AsAl2BN4 (Cm)
functional: PBE+D3(BJ)
average volume per atom: 9.4 Å³/atom

Nb2TiN3 (C2/m)
functional: SevenNet-l3i5 (machine-learned potential)
arithmetic mean of the Voigt and Reuss shear moduli: 91.31 GPa
Young's modulus E in the Hill approximation: 245.9 GPa

Cd2SeTe (P3m1)
functional: r2SCAN+rVV10
remark: doubtful: it includes the strain energy of another functional's geometry
relative energy E_rel (reference: P-3m1 structure): -89.78 meV atom⁻¹

Sn2ZnCaO6 (R3)
functional: vdW-DF-cx
remark: doubtful
reciprocal of the direction-averaged inverse hole effective mass: 2.365 m₀

WNbNaO6 (R3)
functional: PBE
average volume per atom: 13.2 Å³/atom

Si7C3 (R3m), +1.5% equibiaxial strain in (0001)
functional: MEAM (force field)
strain energy: 5.141 meV atom⁻¹
half-trace of the in-plane stress tensor (compression negative): 3.911 GPa

γ′-Ni3Al (Pm-3m), at 8 GPa
functional: PBE
magnetic moment per atom: 0.16 μ_B/atom
expt.: Ni3Al (L12, Pm-3m) at ambient pressure: saturation moment per atom = 0.0575 μB

MoAgO3 (Pm-3m), constrained to the AgNbO3 lattice
functional: PBEsol
average nearest-neighbour interatomic distance: 2.135 Å
average nearest-neighbor distance at the 6-coordinate Mo site: 1.972 Å

NbMo3S8 (Pmm2)
functional: optB86b-vdW
remark: doubtful: it includes the strain energy of another functional's geometry
ΔH_f: -1.08 eV atom⁻¹

FeRuBi2O6 (R3), ε_[0001] = +3%, uniaxial
functional: r2SCAN
magnetic moment per atom: 0.41 μ_B/atom

RuTa2N3 (P-6)
functional: r2SCAN
average volume per atom: 11.3 Å³/atom

InAlO3 (R32), +2.25% uniaxial strain along [0001], other dimensions held
functional: optB88-vdW
electron effective mass m*: 0.24 m₀

W4Se5Te3 (P3m1), ε_[1-100] = -1%, uniaxial
functional: PBE+D3(BJ)
reciprocal of the direction-averaged inverse hole effective mass: 1.044 m₀
strain energy: 1.287 meV atom⁻¹
σ (uniaxial, tension positive): -1.823 GPa

CdAuP3 (C2/m), -3% biaxial strain in the (010) plane
functional: WC
DOS(E_F): 0.230 states/eV per atom
half-trace of the in-plane stress tensor (compression negative): -3.559 GPa

SnSi7 (Pm), +0.5% equibiaxial strain in (001)
functional: PET-OMat-S (machine-learned potential)
strain energy: 0.587 meV atom⁻¹
half-trace of the in-plane stress tensor (compression negative): 0.849 GPa

orthorhombic silicon(IV) sulfide (Ibam)
functional: PBE+D3(BJ)
lattice constant a: 5.393 Å
cell length b: 9.555 Å
lattice parameter c: 5.520 Å
crystal density: 2.153 g/cc
average nearest-neighbour interatomic distance: 2.139 Å
expt.: a = 5.564 Å (structure determination, on the paper's own axes), density = 2020 kg/m³ (298 K)

Ba3MgNb2O9 (P-3m1), -3.6% uniaxial strain along [0001]
functional: rVV10
theoretical smallest valence-to-conduction band gap at the same k-point: 2.938 eV

VTi (Pm-3m)
functional: LDA
remark: doubtful: it includes the strain energy of another functional's geometry
ΔH_f: 0.15 eV atom⁻¹

Be2RbBO3F2 (R32)
functional: PBE
static dielectric constant: 5.3

Pb3C2Ge (P3m1)
functional: revTPSS
remark: doubtful: it includes the strain energy of another functional's geometry
ΔH_f: 1.15 eV atom⁻¹

nickel tantalate (P-1)
functional: PBEsol
magnetic moment per atom: 0.22 μ_B/atom

NbTaTiN3 (Pmm2), ε_[001] = +2%, uniaxial
functional: PBEsol
longest Ta bond length in the first coordination shell: 2.199 Å
mean lateral strain ε_lat: -0.421 %

Al2ScAs3 (P-6m2), constrained to the ScAl2P3 lattice
functional: PBEsol
N(E) within ~0.2 eV of E_F: 0.234 states/eV per atom

SnHfO4 (Cmmm), under 7.5 GPa
functional: PBE
average volume per atom: 12.2 Å³/atom

GaInN2 (P3m1), under 6 GPa
functional: HSEsol
theoretical bandgap: 1.40 eV
expt.: In0.5Ga0.5N (alloy, wurtzite, P63mc): band gap = 1.75 eV (film, 295 K, optical absorption)

zincblende beryllium monoxide
functional: PBEsol
theoretical smallest valence-to-conduction band gap at the same k-point: 7.462 eV
expt.: BeO (wurtzite, P63mc): band gap = 10.6 eV

BST 50/50 (Pmm2), ε_[100] = +2.25%, uniaxial
functional: rigid-ion Morse (force field)
remark: doubtful
average volume per atom: 12.5 Å³/atom

CdCl2-type CoCl2 (R-3m)
functional: r2SCAN
largest local spin magnetic moment μ_spin: 2.554 μ_B
expt.: ordered moment = 3 μB (for Co, neutron diffraction)

Ti3Ta2NbC6 (P3m1), +0.8% biaxial strain in the (0001) plane
functional: PET-MAD-S 1.6 (machine-learned potential)
strain energy: 1.987 meV atom⁻¹
half-trace of the in-plane stress tensor (compression negative): 3.706 GPa

Sr2TiSnO6 (Fm-3m), +2% uniaxial strain along [110]
functional: rigid-ion Morse (force field)
strain energy: 3.695 meV atom⁻¹
σ (uniaxial, tension positive): 4.608 GPa

AlBN2 (P3m1), +1% biaxial strain in the (0001) plane
functional: GLLB-SC
reciprocal of the direction-averaged inverse hole effective mass: 0.807 m₀

SnTiTeSSe2, 2D sheet
functional: rSCAN
IP: 5.82 eV